First-principles data

Compound	Space group	Case	Functional	Result	experiment
orthorhombic SnSiO₄	Cmmm	biaxially strained by +3% in the (010) plane, cell otherwise fixed	DD-RSH-CAM	calculated smallest direct gap 4.490 eV	-
GaAlB3N5	R3m	-	DFT-LDA	calculated smallest direct gap 3.499 eV	-
monoclinic Ba₂ReH₇	Cm	-	HISS+SOC	calculated smallest direct gap 2.943 eV	-
SnC	P42/mnm	+1% uniaxial strain along [001], other dimensions held	r2SCANh	calculated smallest direct gap 1.706 eV	-
hexagonal KNbTe₂	P6₃/mmc	-	r2SCAN meta-GGA	calculated smallest direct gap 0.869 eV	-
half-Heusler titanium cobalt antimonide	-	-1% uniaxial strain parallel to [110]	DFT (PBEsol)	calculated smallest direct gap 1.775 eV	-
monoclinic Pd₂Cl₅F₃	Cm	under biaxial strain of -1.2% in the (001) plane	HSE06 hybrid DFT	calculated smallest direct gap 1.273 eV	-
triclinic ZnHgC₄N₄Se₃S	P1	-	r2SCANh	calculated smallest direct gap 3.656 eV	-
wurtzite SiGe	-	biaxially strained by +2.4% in the (0001) plane, cell otherwise fixed	M08-HX	calculated smallest direct gap 3.016 eV	-
monoclinic ScAg₃As₂O₈	C2/m	+2% uniaxial strain parallel to [010]	HSE06 hybrid DFT	calculated smallest direct gap 2.857 eV	-
Fr2RbK3H6	Cm	-	HSE06 hybrid DFT	calculated smallest direct gap 3.305 eV	-
tetragonal NaCuC₂	P4/mmm	+1% uniaxial strain parallel to [100]	rev-vdW-DF2	calculated smallest direct gap 1.030 eV	-
orthorhombic SnSi₃O₈	Pmmm	-	HSE06 hybrid DFT	calculated smallest direct gap 5.207 eV	-
tetragonal In₃GaAs₄	P4̄m2	under biaxial strain of -0.75% in the (110) plane	TASK	calculated smallest direct gap 0.718 eV	unstrained In0.75Ga0.25As (alloy, F-43m): band gap = 0.57 eV (12 K, band-to-band photoluminescence peak)
rhombohedral MgSnBr₆	R3̄	under biaxial strain of +1.5% in the (0001) plane	GW (G0W0 from HSE06)	calculated smallest direct gap 3.174 eV	-
triclinic SiGeO₄	P1	under biaxial strain of +1% in the (100) plane	r2SCANh	calculated smallest direct gap 6.149 eV	-
trigonal yttrium orthoaluminate	P3m1	biaxially strained by -3% in the (0001) plane, cell otherwise fixed	HSE06 hybrid DFT	calculated smallest direct gap 5.233 eV	-
monoclinic BaHfAs₂O₈	C2/m	-	DD-r2SCANH	calculated smallest direct gap 7.863 eV	-
Ga2AlNP2	I-4m2	-3% uniaxial strain along [001]	PBEsol+D3(BJ)	calculated smallest direct gap 0.896 eV	-
trigonal Ti₂Sn₂PtS₁₀	P3̄m1	lattice fixed to that of Zr₂Sn₂PtS₁₀	DFT (PBEsol)	calculated smallest direct gap 0.376 eV	-
trigonal LiIrSe₂	P3̄m1	-	TPSSh	calculated smallest direct gap 1.590 eV	-
tetragonal Rb₂KTeH	P4/mmm	-	SG4	calculated smallest direct gap 2.638 eV	-
monoclinic Ba₂SrMgS₄	P2/m	-	HSE06 hybrid DFT	calculated smallest direct gap 3.120 eV; hole mass (harmonic mean over directions) 0.573 m_e	-
SnCl2	C2/m	+1.2% biaxial strain in the (100) plane	HSE06 hybrid DFT	calculated smallest direct gap 3.231 eV	unstrained SnCl2 (Pnma): band gap = 3.9 eV (300 K, diffuse reflectance)